First-principles data

| Crystal | Space group | Method | Calculated E_g^dir [eV] | experiment |
|---|---|---|---|---|
| Rb2HfF6 | P-3m1 | HSE06 | 9.66 | - |
| Cs2KLuCl6 | Fm-3m | HSE06 | 6.67 | - |
| AgInMg₂S₄ | Pmn2₁ | HSE06 | 2.87 | - |
| KS₂Sb | R3̄m | HSE06 | 1.97 | KS2Sb (C2/c): band gap = 1.67 eV (polycrystal, 300 K, database entry flagged as not calculated) |
| GaKO₂ | R3̄m | r2SCAN | 4.19 | - |
| Cs₂I₆LiSc | Fm3̄m | HSE06 | 3.23 | - |
| double perovskite Ba₂BiO₆Y | Fm3̄m | HSE06 | 3.86 | - |